How well do first-principles methods describe Cs3Bi2I6Cl3 (P-3m1)?

### Lattice constant c
| source | value | notes |
|---|---|---|
| r²SCAN+rVV10 | 9.941 Å | calculated |
| vdW-DF-cx | 9.939 Å | calculated |
| DFT-LDA | 9.695 Å | calculated |
| PBE+D3 | 9.989 Å | calculated |
| vdW-DF3-opt2 | 9.923 Å | calculated |
| PBE0 | 10.21 Å | calculated |
| HSE | 10.12 Å | calculated |
| rev-vdW-DF2 | 9.973 Å | calculated |
| GGA-PBEsol | 9.927 Å | calculated |
| AM05 | 10.26 Å | calculated |
| r²SCANh | 10.09 Å | calculated |
| vdW-DF2 | 10.31 Å | calculated |
| GGA-PBE | 10.33 Å | calculated |
| r²SCAN | 10.11 Å | calculated |
| measured | 10.034 Å | trigonal layered <111> halide perovskite, 300 K, synchrotron powder XRD refinement |

### Lattice constant a
| source | value | notes |
|---|---|---|
| r²SCAN | 8.342 Å | calculated |
| HSE | 8.381 Å | calculated |
| vdW-DF-cx | 8.207 Å | calculated |
| LAK | 8.394 Å | calculated |
| DFT-LDA | 8.029 Å | calculated |
| HSE06+D3 | 8.154 Å | calculated |
| r²SCAN+D3 | 8.267 Å | calculated |
| GGA-PBE | 8.429 Å | calculated |
| vdW-DF2 | 8.514 Å | calculated |
| optB88-vdW | 8.264 Å | calculated |
| GGA-PBEsol | 8.187 Å | calculated |
| revTPSS | 8.359 Å | calculated |
| PBE0 | 8.376 Å | calculated |
| AM05 | 8.334 Å | calculated |
| measured | 8.244 Å | trigonal layered <111> halide perovskite, 300 K, synchrotron powder XRD refinement |

### Band gap
| source | value | notes |
|---|---|---|
| PBE+D3 | 1.98 eV | calculated |
| HSE06 with spin-orbit coupling, on the r²SCAN+rVV10 structure | 1.88 eV | calculated |
| optB86b-vdW | 1.91 eV | calculated |
| GGA-PBE | 2.10 eV | calculated |
| PBE0 | 3.51 eV | calculated |
| BEEF-vdW | 2.20 eV | calculated |
| r²SCAN | 2.39 eV | calculated |
| r²SCAN0 | 3.62 eV | calculated |
| optB88-vdW | 1.89 eV | calculated |
| HSE | 2.76 eV | calculated |
| QSGW, on the r²SCAN+rVV10 structure | 3.96 eV | calculated |
| DFT-LDA | 1.68 eV | calculated |
| G0W0@r²SCAN, on the r²SCAN+rVV10 structure | 3.44 eV | calculated |
| HSE06+D3 | 2.59 eV | calculated |
| measured | 2.07 eV | optical gap |